DFT results

crystal; space group; system; functional; result; experiment
TaNb2AsO10; P-4; -; GGA-PBEsol; "theoretical density 5.410 g cm⁻³; avg. NN distance rNN 1.780 angstrom; unit-cell edge length a 6.768 angstrom; c-axis length 4.031 angstrom; As-site bond length averaged over the 4 nearest neighbours 1.716 angstrom"; -
marcasite-type FeSe2; Pnnm; -; GW (G0W0 from PBE); calculated band-gap energy 0.68 eV; band gap = 0.9 eV
MgCdCuO3; #156; -; GGA-PBEsol; formation energy per atom -1.34 eV per atom; -
Pt3PdGeSi3; #6; +0.5% (010) biaxial strain; r²SCAN; "unit-cell edge length a 5.688 angstrom; b-axis lattice constant 3.579 angstrom; c-axis length 6.071 angstrom; theoretical density 11.40 g cm⁻³; avg. NN distance rNN 2.433 angstrom; shortest Pd–X distance (X in the first shell) 2.464 angstrom"; -
ordered W0.5Mo0.5N; #26; +3% (100) biaxial strain; SevenNet-l3i5 (machine-learned potential); volume per atom 10.7 Å³/atom; -
TiHfSi; #194; +2.4% (0001) biaxial strain; GGA-PBE; min. optical phonon freq. at Γ (imag. as negative) 98.92 cm-1; -
NaSn2As2; #166; at 3 GPa; DFT-LDA; calculated band-gap energy 0.00 eV; NaSn2As2 (R-3m) at ambient pressure: band gap = 0 eV (a metal, no gap)
Ga2ScAlO6; #1; -; r²SCAN; hole eff. mass (directional harmonic avg.) 3.885 m0; -